Calculated properties

Q: What does BLYP give for KLiTa2O6 in R32, no. 155 (under 2 GPa)?
A: The computed bandgap is 2.72 eV.

Q: What does GW (G0W0@PBE) give for ordered Sn0.25Si0.75C in P-43m, no. 215 (under 8 GPa)?
A: The computed bandgap is 2.50 eV.

Task: estimate the HSE03 result for Sr2ZrTiO6 in I4/m, no. 87 (+0.5% strain applied along the [001] axis).
Answer: computed bandgap 3.92 eV

Q: What does PBEsol give for ScGaP2O8 in P-4, no. 81 (under biaxial strain of +2% in the (001) plane)?
A: The computed bandgap is 4.99 eV.

Task: estimate the optB88-vdW result for Sc3InAlN5 in R3m, no. 160 (+3% biaxial strain parallel to (0001), zero out-of-plane strain).
Answer: computed bandgap 0.73 eV

Q: What does PBE give for Pt3Zn3Sn2 in Pmm2?
A: The computed bandgap is 0.00 eV.

Task: estimate the PBE result for MoRe6Co in P-6m2, no. 187 (under biaxial strain of +1% in the (11-20) plane).
Answer: computed bandgap 0.00 eV

Q: What does PBE give for BaHfNi4Al6 in P6/mmm, no. 191 (under biaxial strain of +2.4% in the (0001) plane)?
A: The computed bandgap is 0.00 eV.

Task: estimate the LDA result for ordered Si0.5Ge0.25Sn0.25 in R3m, no. 160 (-1.5% strain applied along the [11-20] axis).
Answer: computed bandgap 0.00 eV

Q: What does LAK give for PbSe in F-43m?
A: The computed bandgap is 0.91 eV.
Experimentally, PbSe (Fm-3m) has a band gap of 0.27 eV (approximate).

Q: What does HSE06+D3(BJ) give for a two-dimensional crystal of Ge5SiP6?
A: The computed bandgap is 2.40 eV.

Q: What does PW91 give for Ga2AlAs3 in P3m1 (-1.2% biaxial strain in the (0001) plane)?
A: The computed bandgap is 0.82 eV.

Task: estimate the HSE06 result for Ca6GaN5 in P6_3/mcm, no. 193.
Answer: computed bandgap 1.65 eV

Task: estimate the r2SCAN+D3(BJ)-ATM result for a two-dimensional crystal of sodium hexachloroniobate.
Answer: computed bandgap 2.62 eV

Task: estimate the LDA (VWN) result for InAlSb2 in P3m1.
Answer: computed bandgap 0.17 eV

Task: estimate the HSE06 result for MgZnSi2O6 in R3, no. 146.
Answer: computed bandgap 6.93 eV

Q: What does HSE06 give for CLYC (CLYC)?
A: The computed bandgap is 6.38 eV.
Experiment gives it a band gap of 7.5 eV (estimate from optical spectroscopy).

Q: What does HSEsol give for Si7Ge in P-43m?
A: The computed bandgap is 0.92 eV.

Task: estimate the B3LYP result for gamma-silicon nitride.
Answer: computed bandgap 5.31 eV
Experiment gives it a band gap of 5.05 eV (γ, spinel).

Task: estimate the HSE06 result for double perovskite cesium silver indium bromide in Fm-3m, no. 225.
Answer: computed bandgap 1.34 eV
In the lab, Cs2AgInBr6 (Fm-3m) shows an optical gap of 2.36 eV (powder, diffuse reflectance).

Q: What does GFN1-xTB (tight binding) give for a sheet of WS2 (+3% uniaxial strain along a shortest lattice vector)?
A: The computed bandgap is 0.00 eV.

Q: What does HSE06 give for ordered Sn0.25Si0.75O2 in C2, no. 5?
A: The computed bandgap is 5.41 eV.

Task: estimate the PBE result for ordered AlSb0.5As0.5 in F-43m, no. 216.
Answer: computed bandgap 0.51 eV

Task: estimate the vdW-DF-cx result for VTaNbC3 in P-3m1, no. 164 (P-3m1 ordering, 0% unlike pairs).
Answer: computed bandgap 0.00 eV